| Crystal | Space group | Case | Functional | Remark | Result | measured |
|---|---|---|---|---|---|---|
| SnGe2Te3 | P3m1 | neutral Ge vacancy (site 2 of 2), 24-atom cell, from the pure elements | HSE06 hybrid DFT | doubtful: it includes the strain energy of another functional's geometry | energy of formation 0.3 eV | - |
| LaPb(001) surface | I41/amd, #141 | 5.5 Å thick film | r2SCAN meta-GGA | - | average nearest-neighbor distance 3.370 Å; z_max − z_min of the slab's atomic positions 3.038 Å; minimum distance between any two atoms 3.370 Å | - |
| α-FeSi2 | - | Be_Fe center, on 1 of 8 sublattice sites | r2SCAN meta-GGA | - | electronic density of states near the Fermi level (within about 0.4 eV) 0.372 states/eV per atom | - |
| In4GaAs4Sb(100) surface | I-4m2, #119 | 8.6 Å thick film | r2SCAN meta-GGA | - | theoretical minimum vertical band gap 0.867 eV | - |
| CdGeO3(001) surface | C2/c, #15 | 10.5 Å thick film | N12-SX | - | valence band maximum below the vacuum level 7.4 eV | - |
| Al2Ga2NPAs2 | C2, #5 | - | WC | doubtful: it includes the strain energy of another functional's geometry | E_f -0.4 eV atom⁻¹ | - |
| MgPt2Zn2Ga2 | R-3m, #166 | - | SevenNet-0 (machine-learned potential) | without LO-TO splitting | maximum zone-center phonon frequency (no LO-TO splitting) 233 1/cm | - |
| Cu3Au-type MnNi3 | - | - | DFT (PBEsol) | - | electronic density of states near the Fermi level (within about 0.4 eV) 1.114 states/eV per atom; near-E_F spin polarization 18.79 %; maximum spin magnetic moment on a single atom 3.050 μB | ordered moment = 3.5 μB (for Mn, neutron diffraction) |
| Ti4SiN2 | Cmcm, #63 | - | r2SCAN meta-GGA | - | electronic density of states near the Fermi level (within about 0.4 eV) 0.493 states/eV per atom | - |
| Co2AuCuSn4 | P-3m1 | (10-10) surface, 10.5 Å film | r2SCAN meta-GGA | - | work function φ 4.4 eV | - |
| Ba2Zn4AlSn3 | C222, #21 | Cu_Zn center (site 2 of 3), on 1 of 12 sublattice sites | r2SCAN+rVV10 | doubtful: it includes the strain energy of another functional's geometry | energy of substitution 0.3 eV | - |
| YPdNiIn | - | slab model of the (110) surface, around 9 angstroms thick, outermost indium swapped out for lead | TASK | - | electronic density of states near the Fermi level (within about 0.2 eV) 0.610 states/eV per atom | - |
| LaPd8In2 | P-1, #2 | - | DFT (PBEsol) | - | electronic density of states near the Fermi level (within about 0.4 eV) 0.428 states/eV per atom | - |
| SnGe3Si | Cm, #8 | - | r2SCAN meta-GGA | - | electronic density of states near the Fermi level (within about 0.4 eV) 0.042 states/eV per atom | - |
| Sc2CrC2 | C2/m | - | HSE06 hybrid DFT | - | electronic density of states near the Fermi level (within about 0.4 eV) 0.394 states/eV per atom | - |
| NiAu2Zn | P4mm, #99 | - | PET-OMat-S (machine-learned potential) | - | E_f -0.1 eV atom⁻¹ | - |
| CdZn4S2Te3(010) surface | Cm, #8 | 8.3 Å thick film | WC | - | CBM depth below vacuum 3.5 eV | - |
| Cs2PoI6(111) surface | Fm-3m, #225 | 6.8 Å thick film | DFT (PBEsol) | - | valence band maximum below the vacuum level 5.9 eV | - |
| SrZn2Al2 | I4/mmm, #139 | - | r2SCAN meta-GGA | - | E_f -0.3 eV atom⁻¹ | - |
| IrRh2Zn(100) surface | I4/mmm, #139 | 5.7 Å thick film | optPBE-vdW | - | electronic density of states near the Fermi level (within about 0.2 eV) 1.538 states/eV per atom | - |
| Sc2Ru3Ni | R-3m, #166 | O_i^{0} center, 24-atom cell, μ_i = μ_i(pure element) | HSE06 hybrid DFT | doubtful: it includes the strain energy of another functional's geometry | energy of formation -1.4 eV | - |
| InGa3As4 | Amm2 | - | GFN1-xTB (tight binding) | - | atomic volume 26 Å³ per atom | - |
| Ba6PtS5(010) surface | C2/m, #12 | 13.4 Å thick film | HSE06 hybrid DFT | - | average nearest-neighbor distance 3.070 Å; z_max − z_min of the slab's atomic positions 11.08 Å; minimum distance between any two atoms 3.035 Å | - |
| RbK2LaBr6 | R3, #146 | Ba_La center, on 1 of 4 sublattice sites | r2SCAN+D3(BJ)-ATM | - | total magnetic moment per cell 0.997 μB; maximum spin magnetic moment on a single atom 0.188 μB | - |
| CsSrN9 | C2/c | C substituting for N (site 2 of 5), 1 in 36 | DFT (PBEsol) | - | energy of substitution 3.0 eV | - |
| LaBiO2Te | I4mm | (100) surface, 6.1 Å film | BEEF-vdW | - | CBM depth below vacuum 4.4 eV | - |
| Hf3Zr9Mo3C13F2 | P1, #1 | two dopants in close proximity | r2SCAN+SOC | doubtful: it includes the strain energy of another functional's geometry | pairwise interaction energy ΔE_int (positive = repulsive) 1.538 eV | - |
| Al6NP4As | Pm, #6 | Si_P center (site 4 of 4), on 1 of 8 sublattice sites | SG4 | - | theoretical ε(lowest unoccupied) − ε(highest occupied) 0.000 eV | - |
| Sc4PN3 | Pm-3m, #221 | - | DFT (PBEsol) | - | atomic volume 13 Å³ per atom | - |
| MgCd2ZnO4 | P3m1, #156 | V_Cd^{0} center (site 3 of 4), simulation box of 48 atoms | r2SCAN meta-GGA | doubtful: the moment doesn't fit the electron count, so bands are partly filled on this k-mesh | total magnetic moment per cell 1.724 μB; maximum spin magnetic moment on a single atom 0.409 μB | - |
| AlB2-type MgB2 | - | Bi_Mg center, dopant: Bi, 6.25% | HSE06 hybrid DFT | - | electronic density of states near the Fermi level (within about 0.4 eV) 0.169 states/eV per atom | - |
| LiLaGe2 | Pnma, #62 | - | r2SCAN meta-GGA | - | electronic density of states near the Fermi level (within about 0.4 eV) 0.253 states/eV per atom | - |